First-principles data

Q: What does PBE+D3 give for fluorite-type AuIn2 (+1.6% biaxial strain in (001), no Poisson relaxation)?
A: The calculated band gap is 0.0 eV.
Experimentally, unstrained AuIn2 (Fm-3m) has a band gap of 0 eV (a metal, no gap).

Q: What does HSE06@PBE give for O3Sr4Te [Pm-3m]?
A: The calculated band gap is 3.5 eV.

Q: What does GGA-PBEsol give for rock-salt OSr ((111)-plane biaxial strain: -1%)?
A: The volume is 17 Å³/atom.
Measurements on unstrained OSr (Fm-3m) find a volume of 17.18 Å³/atom (diffraction).

Task: estimate the GGA-PBEsol result for AsMgNi [F-43m].
Answer: formation energy -0.4 eV/atom

Task: estimate the GGA-PBEsol result for kotulskite (PdTe) (remark: doubtful).
Answer: Drude plasma energy (mean over directions) 5.942 eV and Drude plasma energy (in the basal plane) 5.453 eV

Task: estimate the SevenNet-l3i5 (machine-learned potential) result for Ru2TaTi [P4/mmm].
Answer: volume 15 Å³/atom

Task: estimate the LDA result for O3-NaO2Rh [R-3m].
Answer: shear modulus (Hill average) 76.19 GPa, Young's modulus (Hill average) 194.2 GPa, elastic constant C11 309.5 GPa, elastic constant C12 105.0 GPa and elastic constant C13 85.33 GPa

Q: What does GGA-PBEsol give for ClO3Rb [R3m]?
A: The lowest optical phonon at the zone centre (negative if imaginary) is 72.73 cm⁻¹.

Q: What does GGA-PBEsol give for Al2As2InN [I-4m2] ((001)-plane biaxial strain: -1%)?
A: The volume is 19 Å³/atom.

Task: estimate the MACE-MPA-0+D3(BJ) (machine-learned potential) result for wurtzite BP (+2.4% biaxial strain in (11-20), no Poisson relaxation).
Answer: energy relative to the unstrained cell 15.08 meV/atom and mean in-plane stress, positive in tension 8.436 GPa

Q: What does RPBE give for Pt2Si [I4/mmm] (at 1.5 GPa)?
A: The lowest optical phonon at the zone centre (negative if imaginary) is 128.2 cm⁻¹.

Task: estimate the AM05 result for B2 AlRh.
Answer: volume 13 Å³/atom

Task: estimate the MACE-MPA-0 (machine-learned potential) result for CNNaO [R3m] ((0001)-plane biaxial strain: +1.5%).
Answer: volume 15 Å³/atom
Measurements on unstrained CNNaO (R3m) find a volume of 13.93 Å³/atom (diffraction).

Q: What does EAM (force field) give for W2Zr [Fd-3m]?
A: The volume is 19 Å³/atom.
When W2Zr (Fd-3m) is measured, the volume is 18.36 Å³/atom (diffraction).

Task: estimate the PET-OMAD-S (machine-learned potential) result for hexagonal CrSi2.
Answer: volume 12 Å³/atom
When it is measured, the volume is 12.02 Å³/atom (diffraction).

Q: What does GGA-PBE give for wurtzite ZnSe [P63mc]?
A: The calculated band gap is 1.2 eV.
In the lab, it shows a band gap of 2.8 eV (wurtzite).

Task: estimate the GGA-PBEsol result for BeSeTeZn [P3m1] ((0001)-plane biaxial strain: -0.5%).
Answer: bulk modulus 65 GPa

Q: What does GGA-PBEsol give for B2 AlRu [Pm-3m]?
A: The volume is 13 Å³/atom.
In the lab, AlRu (Pm-3m) shows a volume of 13.39 Å³/atom (diffraction).

Q: What does PBE0@PBE give for rock-salt CaO [Fm-3m]?
A: The calculated band gap is 6.4 eV.
Measurements on CaO (Fm-3m) find a band gap of 6.9 eV (direct, optical).

Q: What does r²SCAN give for inverse perovskite CInSc3 (remark: doubtful)?
A: The density of states within about 0.2 eV of the Fermi level is 0.104 states/eV per atom.

Task: estimate the GGA-PBEsol result for AlN2Sc [P3m1].
Answer: volume 12 Å³/atom

Task: estimate the r²SCAN result for AlIrTiW [F-43m].
Answer: density of states within about 0.2 eV of the Fermi level 1.013 states/eV per atom, mean Fermi velocity 3.214 10⁵ m/s, shear modulus (Hill average) 83.83 GPa, Young's modulus (Hill average) 223.6 GPa, elastic constant C11 295.4 GPa and elastic constant C12 188.1 GPa

Task: estimate the GGA-PBEsol result for rock-salt CHf ((001)-plane biaxial strain: -1%).
Answer: phonon-limited resistivity at 300 K 13 μΩ cm
As measured, unstrained CHf (Fm-3m) has a resistivity of 37 μΩ cm (295 K, handbook value).

Task: estimate the r²SCAN result for CsCl-type GaIr.
Answer: volume 14 Å³/atom
When it is measured, the volume is 13.55 Å³/atom (diffraction).